Simulation summary

Formula  Space group  Case  Theory  Calculated band gap [eV]  experiment
Sc2PtPd  -  (110) film, about 9 Å thick  HSE06  0.00  -
orthorhombic BaNiGe  Cmce  (001) surface plane, 7.7 Å film  r2SCAN+rVV10  0.00  -
Li4V4Os4SnPb3  P-43m  -  PBEsol+DMFT  0.00  -
orthorhombic Mg2ZnO3  Cmc2_1  (100) surface plane, 4.9 Å film  r2SCAN  2.78  -
tetragonal lanthanum niobate  -  (101) surface plane, 14.6 Å film  PBEsol  4.04  bulk LaNbO4 (monoclinic fergusonite, C2/c): band gap 4.35 eV (powder, UV-vis diffuse reflectance)
AuAg  P-3m1  (10-11) surface, 9.6 Å film  HSE06  0.00  -
monoclinic CsAgS3  C2/c  (010) surface plane, 12.9 Å film  HSE06  2.43  -
tetragonal Ca4La2As3O2  I4/mmm  (101) surface plane, 8.9 Å film  r2SCAN  0.00  -
tetragonal Ta2WCu  P4/mmm  (110) surface plane, 11.5 Å film  HSE03  0.00  -
orthorhombic Ge2Si  Cmc2_1  -  LDA  0.18  -
Zr2ZnAl  -  slab cut parallel to the (100) plane, about 11 Å thick ({110} on the underlying tetragonal axes), with Tl for the outermost Al  HSE06  0.00  -
hexagonal Ni2SnSb  P-6m2  (11-20) surface plane, 9.8 Å film  HSE12s  0.00  -
hexagonal Ni3Fe  P6_3/mmc  (0001) surface plane, 4.0 Å film  HSE06  0.00  -
tetragonal SrCaSi4  I-4m2  -  v2-sregTM  0.00  -
NbNi2Al5  I4/mmm  (100) surface, 5.9 Å film  r2SCAN  0.00  -
MgHf4InN2  P-6m2  (11-20) surface, 8.0 Å film  PBEsol  0.00  -
Cd2SeTe  Pmn21  (100) surface, 8.9 Å film  HSE06@PBE  2.07  -
monoclinic Cd5S3Se2  Cm  -  r2SCAN  1.25  -
tetragonal Y3ScIr4  P4/mmm  (110) surface plane, 6.9 Å film  r2SCAN  0.00  -
AlB2-type ScZn2  -  (11-20) surface plane, 8.6 Å film  HSE06  0.00  -
hexagonal Ti6BP2  P-62m  (10-10) surface plane, 11.3 Å film  r2SCAN  0.00  -
orthorhombic Ta5Sn  Cmmm  (010) surface plane, 13.7 Å film  HSE06  0.00  -
triclinic HgPF6Br  P1  two-dimensional (2D) nanosheet, 1 layer  HSE06+D3  3.84  -
orthorhombic vanadium(III) oxyfluoride  Pnma  (001) surface plane, 10.3 Å film  HSE06  1.66  -
TaNi2Ga  Fm-3m  (110) surface, 8.4 Å film  HSE06  0.00  -
tetragonal Hf3Cu  P4/mmm  (110) surface plane, 11.0 Å film  HSE06  0.00  -
Cs2AgCl  Cmcm  -  HSE06  0.00  -
tetragonal Ba4CaF10  I4/m  -  LDA  6.38  -
orthorhombic FePd3Cu  Cmcm  (100) surface plane, 5.8 Å film  HISS  0.00  -
InGaF6  R-3  (11-20) surface, 12.9 Å film  HISS  6.73  -
monoclinic Cs2PbSbH  P2_1/m  -  PBEsol  0.26  -
cubic RuRhAlSi  F-43m  -  r2SCAN+D3(BJ)  0.00  -